DFT results

Calculations on BaBiHfNaO₆ (space group F4̄3m, no. 216) with PBE yield a cell volume per atom of 14.6 Å³ per atom. With PBE, we obtain for cesium strontium fluoride (CsSrF₃) (space group R3̄c, no. 167) a cell volume per atom of 22.2 Å³ per atom. With PBEsol, we obtain for BiGeSbTe₄ (space group C2/m, no. 12) a cell volume per atom of 29.6 Å³ per atom. With PBEsol, we obtain for c-O₂Zr a cell volume per atom of 10.8 Å³ per atom. Experiment gives O2Zr (Fm-3m) a volume of 11.34 Å³/atom (diffraction). With r²SCAN, we obtain for AuCu3-type LaSn₃ a cell volume per atom of 27.5 Å³ per atom. When it is measured, the volume is 27.17 Å³/atom (diffraction). Calculations on cobalt nickel boride (CoNi₂B₃) (space group C2/m, no. 12) with PET-OMat-S (machine-learned potential) yield a cell volume per atom of 7.9 Å³ per atom. Calculations on ordered CdSnS₁.₅Se₀.₅ (space group Cm, no. 8) (at p = 6 GPa) with PBEsol yield a cell volume per atom of 20.7 Å³ per atom. With PET-OMAD-S (machine-learned potential), we obtain for ZnTe (space group F-43m) a cell volume per atom of 28.0 Å³ per atom. When it is measured, the volume is 28.22 Å³/atom (diffraction). Calculations on Si3C2Sn (space group P3m1) (at 6 GPa) with rev-vdW-DF2 yield a cell volume per atom of 13.9 Å³ per atom. Calculations on ordered GaSb₀.₇₅P₀.₂₅ (space group P4̄3m, no. 215) ((001)-plane biaxial strain: +1%) with PET-OMat-S (machine-learned potential) yield a cell volume per atom of 27.9 Å³ per atom. Calculations on beta-TaNO (space group P21/c) with PET-MAD-S 1.6 (machine-learned potential) yield a cell volume per atom of 10.7 Å³ per atom. Experimentally, TaNO (P21/c) has a volume of 10.76 Å³/atom (diffraction). With PBE, we obtain for ordered Sn₀.₅Si₂.₅C (space group Cm, no. 8) ((001)-plane biaxial strain: -3%) a cell volume per atom of 16.0 Å³ per atom. With WC, we obtain for marcasite-type FeSe₂ ((010)-plane biaxial strain: -1%) a cell volume per atom of 16.1 Å³ per atom. In the lab, unstrained FeSe2 (Pnnm) shows a volume of 16.58 Å³/atom (diffraction). With PET-OMat-S (machine-learned potential), we obtain for CoAl intermetallic (space group R3̄m, no. 166) ((0001)-plane biaxial strain: +1%) a cell volume per atom of 13.1 Å³ per atom. With PET-OMat-S (machine-learned potential), we obtain for SnGe3Si2N8 (space group Pm) (+0.5% biaxial strain in the (001) plane) a cell volume per atom of 12.6 Å³ per atom. With RPBE, we obtain for rutile HfO2 (space group P42/mnm) a cell volume per atom of 13.0 Å³ per atom. Measurements on HfO2 (P21/c) find a volume of 11.53 Å³/atom (diffraction).